DFT results

Calculations on AgCd2AlTe4 (I-4) with r2SCAN yield a volume per atom of 33 Å^3/atom. With rev-vdW-DF2, we obtain for Ho2SBr2 (R-3m) a volume per atom of 25 Å^3/atom. Calculations on ordered InSb0.5P0.5 (No. 122) with r2SCAN+rVV10 yield a volume per atom of 30 Å^3/atom. Calculations on Rh7Sn (Fm-3m) with r2SCAN yield a volume per atom of 14 Å^3/atom. Calculations on wurtzite-derived Zn2PN3 with HSE06 yield a volume per atom of 10 Å^3/atom. In experiments on CoGa (Pm-3m), the volume is 11.92 Å³/atom (diffraction). With OFR2, we obtain for CsCl-type CoGa a volume per atom of 12 Å^3/atom. With r2SCAN, we obtain for Ca2AlGe3 (No. 62) a volume per atom of 23 Å^3/atom. Calculations on Nb4SiSb2 (No. 140) with r2SCAN+rVV10 yield a volume per atom of 19 Å^3/atom. With vdW-DF3-opt2, we obtain for Ta3Te2 (I4/mmm) a volume per atom of 22 Å^3/atom. With r2SCAN, we obtain for Co3Al2Si (No. 123) a volume per atom of 11 Å^3/atom. With HSE06, we obtain for Cu2MgSiSe2S2 (No. 5) a volume per atom of 20 Å^3/atom. Calculations on Ca3Pd4Ge4 (No. 71) with r2SCAN yield a volume per atom of 20 Å^3/atom.